| crystal | symmetry | case | method | remark | highest zone-center phonon [cm⁻¹] | measured |
|---|---|---|---|---|---|---|
| BaSrGe6 | Fm-3m | - | PET-MAD-S 1.6 (machine-learned potential) | without LO-TO splitting | 176 | - |
| Ga3AlN4 | Amm2 | -1% uniaxial strain along [010] | DFT-PBEsol | without LO-TO splitting | 702 | - |
| Cd₃SSeTe | P3m1 | +3% biaxial strain in the (0001) plane, other dimensions held | Stillinger-Weber (force field) | without LO-TO splitting | 331 | - |
| omega-phase Ti | - | -1.6% biaxial strain in the (11-20) plane | MACE-MPA-0 (machine-learned potential) | without LO-TO splitting | 189 | - |
| InGa2As3 | P3m1 | - | DFT-PBEsol | without LO-TO splitting | 254 | - |
| Sc₃Al₂BN₆ | C2/m | - | MACE-MPA-0 (machine-learned potential) | without LO-TO splitting | 1299 | - |
| Sr₂ZnN₂ | I4/mmm | +1% biaxial strain in the (100) plane | DFT-PBEsol | without LO-TO splitting | 646 | - |
| GeS | - | freestanding sheet, on the lattice of GeSe | DFT-PBE | without LO-TO splitting | 343 | - |
| CdI2-type MgI₂ | P3̄m1 | -1.2% biaxial strain in the (0001) plane | vdW-DF2 | without LO-TO splitting | 258 | - |
| SnMoS₄ | P6̄m2 | +1.5% biaxial strain in the (0001) plane | PET-MAD-S 1.6+D3(BJ) (machine-learned potential) | without LO-TO splitting | 404 | - |
| rutile SnO2 | P42/mnm | +3.6% shear strain between [001] and [100] | DFT-PBEsol | without LO-TO splitting | 733 | unstrained SnO2 (rutile, P42/mnm): highest zone-centre phonon 779.5 cm⁻¹ (powder, 80 K, Raman spectroscopy) |
| ordered NaLiTe₀.₅Se₀.₅ | R3m | - | DFT-PBEsol | without LO-TO splitting | 275 | - |
| RbAgBrI | R3m | - | MACE-MPA-0 (machine-learned potential) | without LO-TO splitting | 99 | - |
| SiO₂ | C222₁ | - | DFT (LDA) | without LO-TO splitting | 1255 | SiO2 (rutile (stishovite), P42/mnm): highest zone-centre phonon 967 cm⁻¹ (Raman scattering) |
| ordered Al₀.₇₅Ga₀.₂₅Sb₀.₅As₀.₅ | Fmm2 | - | DFT-PBEsol | without LO-TO splitting | 344 | - |
| spinel Li₂MoO₄ | - | - | PET-OMAD-S (machine-learned potential) | without LO-TO splitting | 897 | - |